1. AgAlGeO4 (I-4), +2.4% biaxial strain in the (001) plane, other dimensions held: HSE theoretical smallest direct gap 2.572 eV
2. BaSr2CaS4 (Cmmm): HSE (remark: doubtful) mean electron effective mass 0.42 m_e
3. monoclinic AuCl3 (P21/c, #14), +3% biaxial strain in the (001) plane, other dimensions held: HSE06@PBE theoretical smallest direct gap 2.644 eV
4. orthorhombic IrAlO4 (Pmmn, #59): LAK (remark: doubtful: it includes the strain energy of another functional's geometry) energy relative to the I41md order 4.269 meV/atom
5. trigonal InAl3As2P2 (P3m1, #156), -1.5% uniaxial strain along [11-20]: DFT-LDA volume 22.3 Å³/atom
6. monoclinic PtV2S6 (C2/m, #12): HSE06+D3(BJ) theoretical band gap 0.00 eV
7. trigonal BaGe2 (P-3m1, #164): SG4 volume 26.7 Å³/atom; vs experimental value: BaGe2 (I41/amd): volume = 27.93 Å³/atom (diffraction)
8. rhombohedral Mo3Te4 (R-3, #148), -1% uniaxial strain along [0001]: r²SCAN lattice constant a 10.41 Å, lattice constant c 11.79 Å, density 7.180 g/cm³, mean distance to the nearest neighbour 2.714 Å, shortest distance from Te to its first shell of neighbours 2.743 Å, longest distance from Te to its first shell of neighbours 2.891 Å; vs experimental value: unstrained Mo3Te4 (R-3): a = 10.179, c = 11.674 Å (293 K, diffraction)